Calculations on PtRbO6Cl in P312 with r²SCAN+rVV10 yield a V/N of 14.4 Å³ per atom.
With r2SCAN, we obtain for Hf4NbMoC6 in C2/m a V/N of 11.9 Å³ per atom.
With PBEsol, we obtain for beta-diniobium carbide in P-31m a V/N of 13.7 Å³ per atom.
With HSE06, we obtain for Ti2Co in I4/mcm a V/N of 14.6 Å³ per atom. As measured, Ti2Co (Fd-3m) has a volume of 12.70 Å³/atom (diffraction).